DFT results

Compound	Space group	System	Theory	Remark	Result	experiment
orthorhombic MoSSe	Pmma	neutral S vacancy, 24-atom supercell	DD-PBE0	-	calculated largest spacing between adjacent energy levels near the Fermi level 0.543 eV; calculated ε(lowest unoccupied) − ε(highest occupied) 0.543 eV	MoSSe (Janus 1H monolayer, P3m1): optical gap = 1.75 eV (monolayer, 77 K, photoluminescence)
2H-SnS2	P-3m1	Bi substituting for Sn, 1 in 9	rMGGAC	doubtful	calculated largest spacing between adjacent energy levels near the Fermi level 1.262 eV	undoped SnS2 (CdI2 type, P-3m1): band gap = 2.21 eV (single crystal, 300 K, indirect, allowed transitions, optical absorption)
scheelite-type LuVO₄	-	-	DD-RSH-CAM	-	calculated largest spacing between adjacent energy levels near the Fermi level 5.539 eV; calculated ε(lowest unoccupied) − ε(highest occupied) 5.539 eV	LuVO4 (I41/amd): optical gap = 3.76 eV (at an unstated temperature, by optical absorption, on a single crystal)
galena (PbS)	-	Nb incorporated on the Pb sublattice, 1 of 16 replaced	DFT (r2SCAN)	-	calculated largest spacing between adjacent energy levels near the Fermi level 0.749 eV; calculated ε(lowest unoccupied) − ε(highest occupied) 0.000 eV	undoped PbS (Fm-3m): band gap = 0.41 eV (powder, diffuse reflectance)
orthorhombic Bi₂OS₂	Cmc2₁	-	vdW-DF3-opt2	-	calculated largest spacing between adjacent energy levels near the Fermi level 1.381 eV; calculated ε(lowest unoccupied) − ε(highest occupied) 1.381 eV	Bi2OS2 (P4/nmm): optical gap = 0.99 eV (from a Tauc plot that assumes a direct transition, at an unstated temperature, by diffuse reflectance, on a powder)
monoclinic RbKCuAs	P2₁/m	-	N12-SX	-	calculated largest spacing between adjacent energy levels near the Fermi level 1.782 eV; calculated ε(lowest unoccupied) − ε(highest occupied) 1.782 eV	-
rhombohedral HgZn₃S₃Se	R3m	neutral antisite Zn on the Hg sublattice, 32-atom supercell	RS-DDH+SOC	-	calculated largest spacing between adjacent energy levels near the Fermi level 1.980 eV; calculated ε(lowest unoccupied) − ε(highest occupied) 1.980 eV	-
CsCoC4O4	I-4	Cl substituting for O, 1 in 16	DFT (LDA)	doubtful	calculated largest spacing between adjacent energy levels near the Fermi level 1.578 eV	-
tetragonal Mg₂CuGaSe₄	I4̄2m	S incorporated on the Se sublattice, 1 of 20 replaced	HISS	-	calculated largest spacing between adjacent energy levels near the Fermi level 2.752 eV; calculated ε(lowest unoccupied) − ε(highest occupied) 2.752 eV	-
tetragonal Li₂InGaSe₄	I4̄	neutral In vacancy, 40-atom supercell	mBJ	doubtful	calculated largest spacing between adjacent energy levels near the Fermi level 1.020 eV	-
monoclinic Ga2S3	Cc	C substituting for S (site 1 of 3), 1 in 24	DFT (PBEsol)	doubtful: the moment doesn't fit the electron count, so bands are partly filled on this k-mesh	calculated largest spacing between adjacent energy levels near the Fermi level 0.927 eV; calculated ε(lowest unoccupied) − ε(highest occupied) 0.000 eV	undoped Ga2S3 (Cc): band gap = 2.8 eV
PdAg2F5	P-1	neutral F vacancy (site 3 of 3), 32-atom cell	hybrid DFT (HSE06)	doubtful	calculated largest spacing between adjacent energy levels near the Fermi level 1.950 eV	-
lithium niobate-type MgTiO₃	-	Ge incorporated on the Mg sublattice, 1 of 8 replaced	DFT (r2SCAN)	doubtful	calculated largest spacing between adjacent energy levels near the Fermi level 2.192 eV	undoped MgTiO3 (geikielite, R-3): band gap = 3.7 eV
orthorhombic Mg₃Zn₄O₇	Imm2	neutral Zn vacancy (site 2 of 2), 28-atom supercell	hybrid DFT (HSE06)	-	calculated largest spacing between adjacent energy levels near the Fermi level 1.879 eV; calculated ε(lowest unoccupied) − ε(highest occupied) 0.273 eV; total spin moment ms of the cell 2 μB; maximum spin magnetic moment on a single atom 0.446 μB	-
trigonal MgZnSe₂	P3m1	Cl incorporated on the Se sublattice (next to 1 Mg and 3 Zn), 1 of 18 replaced	DFT (PBEsol)	-	calculated largest spacing between adjacent energy levels near the Fermi level 1.517 eV; calculated ε(lowest unoccupied) − ε(highest occupied) 0.000 eV	-
monoclinic Al₅As₃Sb₂	Cm	Bi incorporated on the Sb sublattice (site 1 of 2), 1 of 6 replaced	hybrid DFT (HSE06)	-	calculated largest spacing between adjacent energy levels near the Fermi level 1.571 eV; calculated ε(lowest unoccupied) − ε(highest occupied) 1.571 eV	-